Cs4PbSnSe6 (space group Cm) (+1% biaxial strain in the (001) plane) was studied in PBE, where its average volume per atom equals 44.1 A^3/atom.
Within LDA, SnGe7Se8 (space group Cm, no. 8) is found to have an average volume per atom of 22.3 A^3/atom.
NaNiFeAs2 (space group I-4m2) was studied in PET-OMat-S (machine-learned potential), where its average volume per atom equals 17.5 A^3/atom.
Within GFN1-xTB (tight binding), Ga2PAs (space group Pm) (Pm order with 56% unlike pairs) is found to have an average volume per atom of 23.2 A^3/atom.
Sc2CdS4 (space group I-4, no. 82) was studied in LDA, where its average volume per atom equals 24.5 A^3/atom.
Within CHGNet 0.3.0 (machine-learned potential), Mn2ZnSe4 (space group Fd-3m, no. 227) ((001) plane strained biaxially by -1.5%) is found to have an average volume per atom of 21.7 A^3/atom.
InGa2P3 (space group P3m1, no. 156) was studied in r²SCAN, where its average volume per atom equals 22.0 A^3/atom.
Within PBE, MgGeZn4O6 (space group P3m1, no. 156) is found to have an average volume per atom of 13.0 A^3/atom.
In the lab, Ta2O5 (Pmmm) shows a volume of 12.73 Å³/atom (diffraction). Within r²SCAN, Ta2O5 (space group Cmmm, no. 65) is found to have an average volume per atom of 13.8 A^3/atom.
In the lab, SnPd3 (Pm-3m) shows a volume of 15.61 Å³/atom (diffraction). SnPd3 (space group P-6m2, no. 187) was studied in PBE, where its average volume per atom equals 17.9 A^3/atom.
Al3InP4 (space group P3m1, no. 156) ((11-20) plane strained biaxially by +3%) was studied in CHGNet 0.3.0 (machine-learned potential), where its average volume per atom equals 22.3 A^3/atom.
Within PBEsol, Au2PdNiSi4 (space group Pm) is found to have an average volume per atom of 14.9 A^3/atom.
Within RPBE, B2 AlCo (+1% strain applied along the [111] axis) is found to have an average volume per atom of 12.0 A^3/atom.
Na2Cs3Cl5 (space group P4/mmm, no. 123) was studied in PBE, where its average volume per atom equals 30.9 A^3/atom.
NbVK2O6 (space group P4/mmm, no. 123) was studied in PET-OMat-S (machine-learned potential), where its average volume per atom equals 12.5 A^3/atom.
Experiment gives ZrGeO4 (I41/a) a volume of 10.41 Å³/atom (diffraction). Within PBE, ZrGeO4 (space group I-4m2, no. 119) is found to have an average volume per atom of 12.8 A^3/atom.
PtNiGe2 (space group Pmc21) (+2.4% uniaxial strain along [010]) was studied in PBEsol, where its average volume per atom equals 14.8 A^3/atom.
As measured, PbMgNa2 (P63/mmc) has a volume of 28.75 Å³/atom (293 K, diffraction). α-PbMgNa2 was studied in r²SCAN, where its average volume per atom equals 28.3 A^3/atom.
Within MACE-MPA-0 (machine-learned potential), FeMnTe2 (space group P-3m1, no. 164) ((0001) plane strained biaxially by -0.5%) is found to have an average volume per atom of 20.7 A^3/atom.
Experiment gives ZnAu (Pm-3m) a volume of 15.48 Å³/atom (diffraction). Within MACE-MPA-0 (machine-learned potential), B2 ZnAu (space group Pm-3m, no. 221) is found to have an average volume per atom of 16.2 A^3/atom.
In3BN4 (space group P3m1, no. 156) was studied in SevenNet-0 (machine-learned potential), where its average volume per atom equals 13.7 A^3/atom.
Within SevenNet-l3i5 (machine-learned potential), Sr2GeMnO6 (space group P-3m1, no. 164) (remark: not the ground state) is found to have an average volume per atom of 13.2 A^3/atom.
Si5C4Ge (space group R3m, no. 160) (5 GPa) was studied in PBE (remark: doubtful: the cell's symmetry or starting geometry may have kept it from a lower structure), where its average volume per atom equals 12.2 A^3/atom.
MoNbGe2Si2 (space group F222, no. 22) was studied in CHGNet 0.3.0 (machine-learned potential), where its average volume per atom equals 15.1 A^3/atom.